| formula | space group | method | result | experiment |
|---|---|---|---|---|
| xenotime YPO4 | I41/amd | RPBE | unit cell dimension a 7.069 Å; c lattice constant 6.082 Å | a = 6.895, c = 6.028 Å (diffraction) |
| zinc-blende CdTe | F-43m | vdW-DF3-opt2 | unit cell dimension a 6.542 Å | a = 6.481 Å (cubic) |
| chalcopyrite AgInS2 | I-42d, No. 122 | optB86b-vdW | unit cell dimension a 5.885 Å; c lattice constant 11.342 Å | a = 5.82, c = 11.17 Å (chalcopyrite, 298 K) |
| tetragonal GdRh2Si2 | I4/mmm, No. 139 | optB86b-vdW | unit cell dimension a 4.051 Å; c lattice constant 10.010 Å | a = 4.042, c = 9.986 Å (ThCr2Si2-type tetragonal, powder X-ray diffraction) |
| tetragonal Eu2ZnGe2OS6 | P-42_1m, No. 113 | B3LYP | unit cell dimension a 9.569 Å; c lattice constant 6.304 Å | a = 9.397, c = 6.159 Å (powder XRD) |
| monoclinic Gd(NO3)(OH)2 | P2_1, No. 4 | r²SCAN+rVV10 | unit cell dimension a 6.245 Å; lattice parameter b 3.710 Å; c lattice constant 7.663 Å; lattice parameter β 97.00 deg | - |
| tetragonal ErAu2 | I4/mmm, No. 139 | r²SCAN0 | unit cell dimension a 3.671 Å; c lattice constant 8.923 Å | a = 3.665, c = 8.932 Å (CaC2 type) |
| cubic BaZrO3 | Pm-3m | r²SCAN+D4 | unit cell dimension a 4.198 Å | a = 4.18 Å (perovskite) |